{"formula": "Lu", "sg": "P6_3/mmc", "xc": "r²SCANh", "μ_spin(Lu) [μB]": 0.37}
{"formula": "Be2C", "sg": "Fm-3m", "xc": "PBE", "volume [Å3/atom]": 6.8, "lab value": "volume = 6.77 Å³/atom (diffraction)"}
{"formula": "Sr5Nb4O15", "sg": "P-3c1", "xc": "r²SCAN0", "calculated band gap [eV]": 5.58, "lab value": "band gap = 4.04 eV (powder, diffuse reflectance onset)"}
{"formula": "AlB2-type LuB2", "xc": "revPBE+D3", "formation energy from the elements [eV per atom]": -0.79}
{"formula": "NaCl", "xc": "LAK", "Γ-point TO mode frequency [cm^-1]": 185, "lab value": "zone-centre TO phonon = 21.1 meV (300 K)"}
{"formula": "rock-salt EuSe", "xc": "r²SCANh", "calculated band gap [eV]": 0.30, "lab value": "band gap = 1.8 eV (NaCl structure, 4f7 to 4f6(5d6s) gap)"}
{"formula": "CaTaO2N", "sg": "Pmc21", "case": "on the r2SCAN structure", "xc": "DD-RSH-CAM with spin-orbit coupling", "calculated lowest direct bandgap [eV]": 3.14, "lab value": "CaTaO2N (perovskite, Pnma): optical gap = 2.4 eV (powder, 298 K, diffuse reflectance onset)"}
{"formula": "Cu2MnIn", "sg": "Fm-3m", "xc": "revPBE+D3", "volume [Å3/atom]": 14.1, "lab value": "volume = 14.80 Å³/atom (diffraction)"}
{"formula": "calcite-type FeBO3", "sg": "R-3c", "xc": "B3LYP", "remark": "without LO-TO splitting", "maximum zone-center phonon frequency (no LO-TO splitting) [cm^-1]": 1214}
{"formula": "EuF2", "sg": "Fm-3m", "xc": "r²SCAN0", "μ_spin(Eu) [μB]": 6.84}
{"formula": "B2 LuPd", "xc": "r²SCAN", "formation energy from the elements [eV per atom]": -0.92}
{"formula": "rhombohedral Bi2Te3", "sg": "R-3m", "case": "after r2SCAN+rVV10 structural relaxation", "xc": "r²SCAN0", "calculated lowest direct bandgap [eV]": 1.55, "lab value": "smallest direct gap = 0.18 eV"}